{"compound": "Ga2MgTe4", "space_group": "C2", "method": "MACE-MPA-0+D3(BJ) (machine-learned potential)", "atomic volume [Å³ per atom]": 31.6}
{"compound": "A15 Nb3Sn", "space_group": "Pm-3n", "method": "GGA-PBEsol", "atomic volume [Å³ per atom]": 18.1, "lab value": "volume = 18.42 Å³/atom (diffraction)"}
{"compound": "CdI2-type calcium iodide", "method": "rVV10", "atomic volume [Å³ per atom]": 40.0}
{"compound": "ordered BaSe0.5Te0.5", "space_group": "Pmmn", "method": "SCAN", "atomic volume [Å³ per atom]": 40.1}
{"compound": "IrLaZn", "space_group": "P-62m", "method": "MS-B86bl", "atomic volume [Å³ per atom]": 20.6}
{"compound": "K2NiTe2", "space_group": "C2/m", "method": "GGA-PBEsol", "atomic volume [Å³ per atom]": 30.3}
{"compound": "Ag3Pt2Cu3", "space_group": "C2/m", "method": "r²SCAN", "atomic volume [Å³ per atom]": 14.8}
{"compound": "SrRhGe3", "space_group": "I4mm", "method": "PET-OMat-S (machine-learned potential)", "atomic volume [Å³ per atom]": 20.6}
{"compound": "Co8InGaAl6", "space_group": "Fmmm", "method": "GGA-PBEsol", "atomic volume [Å³ per atom]": 11.7}
{"compound": "rubidium calcium fluoride", "space_group": "P4/mbm", "method": "r2SCAN+D3(BJ)-ATM", "atomic volume [Å³ per atom]": 17.3, "lab value": "RbCaF3 (Pm-3m): volume = 17.56 Å³/atom (diffraction)"}
{"compound": "CuNi3", "space_group": "P4/mmm", "method": "PET-OMat-S (machine-learned potential)", "atomic volume [Å³ per atom]": 11.0}
{"compound": "ordered Y2Sn0.5Si0.5S", "space_group": "I-4m2", "method": "HISS", "atomic volume [Å³ per atom]": 24.6}